Calculated properties

With rVV10, we obtain for a nanosheet of Ni1 P1 S4 (C2/m, No. 12) (1 layer) a calculated band gap of 0.00 eV.
With revPBE+D3(BJ), we obtain for a sheet of In2SeS (P3m1) (4 layers) a calculated band gap of 0.90 eV.
With DFT-PBEsol, we obtain for the (010) surface of InGaN2 (Pmc21) (11.7 Å film) a calculated band gap of 0.53 eV. As measured, In0.5Ga0.5N (alloy, wurtzite, P63mc) has a band gap of 1.75 eV (film, 295 K, optical absorption).
Calculations on Cu3BrI2 (Imm2) with DFT-HSE06 yield a calculated band gap of 2.41 eV.
With HSE06@PBE, we obtain for wolframite-type magnesium tungsten oxide (P2/c, No. 13) a calculated band gap of 5.08 eV. As measured, it has a band gap of 4.06 eV (wolframite, monoclinic).
Calculations on the (101̄0) facet of aluminium nitride (8.1 Å film) with HSE06@PBE yield a calculated band gap of 3.79 eV. In experiments on bulk AlN (2H, P63mc), the band gap is 6.2 eV (direct).
Calculations on the (100) facet of Ga1 In2 N3 (Cmc2₁, No. 36) (10.4 Å film) with PBE0@PBE yield a calculated band gap of 1.92 eV.
With HSE06@PBE, we obtain for the (100) facet of Ge1 Si3 (Pmn2₁, No. 31) (3.9 Å film, hydrogen-capped) a calculated band gap of 3.67 eV.
With revPBE, we obtain for the (010) facet of Al1 Mo3 (Immm, No. 71) (8.8 Å film) a calculated band gap of 0.00 eV. In experiments on bulk Al1 Mo3 (A15, Pm-3n), the band gap is 0 eV (a metal, no gap).
With DFT-r2SCAN, we obtain for W2MoCrN4 (Cm) a calculated band gap of 0.00 eV.
Calculations on a nanosheet of diphosphorus triselenide (P2₁/c, No. 14) (2 layers) with DFT-HSE06 yield a calculated band gap of 2.43 eV.
Calculations on a nanosheet of 2H-WSSe (2 layers) with PBE0@PBE yield a calculated band gap of 2.18 eV. In the lab, WSSe (P3m1) shows an optical gap of 1.89 eV (film, 1 layer, 4 K, reflectance contrast and photoluminescence).
With r2SCAN+D4, we obtain for Ga1 In1 S1 Se1 (P3m1, No. 156) a calculated band gap of 1.09 eV.
With PBE0@PBE, we obtain for Al1 Ga1 N6 Y4 (R3, No. 146) a calculated band gap of 3.79 eV.
Calculations on the (100) facet of Hg2 S2 Te1 Zn1 (Imm2, No. 44) (8.6 Å film) with DFT-PBE yield a calculated band gap of 1.15 eV.
With DFT-r2SCAN, we obtain for C2 N1 Nb1 Ta5 (P1, No. 1) a calculated band gap of 0.00 eV.
Calculations on Ag1 K1 Te1 (P4/nmm, No. 129) with DFT-HSE06 yield a calculated band gap of 1.63 eV.
Calculations on Cl3 Ga4 N3 (Cm, No. 8) with PBE+D3(BJ) yield a calculated band gap of 1.87 eV.
With PBE+D3(BJ), we obtain for a nanosheet of Cu1 Ga1 S1 Te1 (Pm, No. 6) (1 layer) a calculated band gap of 0.00 eV.
With DFT-PBE, we obtain for Mo1 O8 Pb2 W1 (I4̄, No. 82) a calculated band gap of 2.88 eV.
With optB88-vdW, we obtain for a nanosheet of 6R-tantalum(IV) sulfide (3 layers) a calculated band gap of 0.00 eV.
Calculations on La1 O2 Rb1 (R3̄m, No. 166) with PBE+D3(BJ) yield a calculated band gap of 3.53 eV.
Calculations on GaAl2B5N8 (Pm) with DFT-r2SCAN yield a calculated band gap of 4.71 eV.
With DFT-HSE06, we obtain for high quartz (silicon dioxide) a calculated band gap of 7.51 eV. As measured, SiO2 (amorphous, fused silica) has a band gap of 8.7 eV.